Computed values

compound & symmetry & system & functional & remark & result & measured \\
\hline
hcp Sc & P63/mmc & - & vdW-DF2 & - & longitudinal sound velocity 5.62 km/s; v_T 3.20 km/s; T_Debye 362 K & longitudinal speed of sound 5.57 km/s (polycrystal, transducer transit time), transverse speed of sound 3.07 km/s (polycrystal, transducer transit time), Debye temperature 360 K (low-temperature value) \\
α-selenium dioxide & - & - & r²SCAN+rVV10 & - & computed lowest direct bandgap 4.27 eV & - \\
Ca4PrO(BO3)3 & Cm & - & r²SCAN+rVV10 & 4f levels left out & computed band-gap energy 4.97 eV & - \\
L12 Cu3Au & - & - & r2SCAN meta-GGA & - & G (polycrystalline average) 51.5 GPa; Young's modulus of a randomly oriented polycrystal 140 GPa; isotropic Poisson's ratio 0.356; C11 201 GPa; C12 141 GPa; C13 141 GPa & C11 190.7 GPa (fcc, single crystal, ordered), C12 138.3 GPa (fcc, single crystal, ordered); Cu3Au (fcc, Fm-3m): Young's modulus 114.74 GPa (polycrystal) \\
spinel tin nitride & - & - & SCAN & - & a 9.037 Å & a = 9.037 Å (γ, spinel) \\
barium zinc pyrophosphate & P-1, triclinic & - & HSE06+D3 & of the electrons alone, at long wavelengths & optical refractive index 1.67; optical anisotropy Δn 0.0419 & - \\
bismuth germanate & I-43d, cubic & - & revTPSS & - & bulk elastic modulus 52 GPa & - \\
Hf3Si2 & P4/mbm & - & r2SCAN meta-GGA & - & a 7.002 Å; lattice constant c 3.663 Å & a = 6.988, c = 3.675 Å (X-ray diffraction) \\
chromium & Im-3m, cubic & - & vdW-DF3-opt2 & - & C33 481 GPa; C44 98.9 GPa; C66 98.9 GPa & C44 100 GPa (bcc) \\
monazite neodymium phosphate & - & - & r²SCAN0 & - & C33 213 GPa; C44 60.8 GPa; C66 57.4 GPa & - \\
CaAlSiN3 & Cc & - & MS2 & - & a 9.841 Å; b lattice parameter 5.647 Å; lattice constant c 5.032 Å; unit-cell angle β 90.14 degrees & - \\
AlB2-type scandium diboride & - & - & r²SCAN+D4 & - & C33 406 GPa; C44 195 GPa; C66 239 GPa & - \\
epsilon-iron monosilicide & - & - & revPBE+D3 & - & computed lowest direct bandgap 0.18 eV & smallest direct gap 0.07 eV (cubic FeSi (B20), single crystal, 7 K, spectroscopic ellipsometry) \\
ZnB12O14(OH)10 & P2_1/c, monoclinic & - & HSE06+D3 & - & computed band-gap energy 7.94 eV & - \\
FeB-type titanium monosilicide & - & - & vdW-DF3-opt2 & - & average volume per atom 14.7 Å³ per atom & - \\
Ca3Cr2Si3O12 & Ia-3d & - & DFT-LDA & - & G (polycrystalline average) 93.8 GPa; Young's modulus of a randomly oriented polycrystal 238 GPa; isotropic Poisson's ratio 0.268; C11 319 GPa; C12 96.7 GPa; C13 96.7 GPa & shear modulus 92 GPa (uvarovite, garnet, single crystal, 298 K), C11 304 GPa (uvarovite, garnet, single crystal, 298 K), C12 91 GPa (uvarovite, garnet, single crystal, 298 K) \\
scheelite-type BaMoO4 & I41/a & on the r2SCAN structure & G0W0@r²SCAN, plus r²SCAN's shift by spin-orbit coupling & - & computed lowest direct bandgap 6.60 eV & optical gap 4.5 eV (scheelite, powder, ball-milled 5 h at 500 rpm, crystallite size 24 nm, UV-Vis absorption) \\
ErPdSb & F-43m & - & OFR2 & - & bulk elastic modulus 106 GPa & - \\
chalcopyrite AgGaS2 & I-42d & - & rVV10 & - & ΔH_f -0.53 eV atom⁻¹ & formation enthalpy -302.8 kJ/mol (298 K, EMF) \\
hexagonal perovskite Ba5Ta4O15 & - & - & DFT-LDA & - & static dielectric constant κ 34.7 & static permittivity 28 (powder, microwave resonator) \\
iron oxychloride & Pmmn, orthorhombic & - & PBE+D3 & D3 may have made this false & bulk elastic modulus 35 GPa & bulk modulus 45 GPa (FeOCl type, 6 K, XRD equation of state) \\
Lu5Ge3 & P63/mcm & - & r2SCAN meta-GGA & - & ΔH_f -0.87 eV atom⁻¹ & formation enthalpy -744.8 kJ/mol (298.15 K) \\
ruthenium sesquisilicide & Pbcn, orthorhombic & - & RPBE & - & a 11.182 Å; b lattice parameter 9.042 Å; lattice constant c 5.592 Å & a = 10.991, b = 8.905, c = 5.495 Å (diffraction, on the paper's own axes) \\
spinel CdCr2Se4 & Fd-3m & - & B3LYP & - & bulk elastic modulus 65 GPa & bulk modulus 81 GPa (powder, 300 K, synchrotron XRD in helium) \\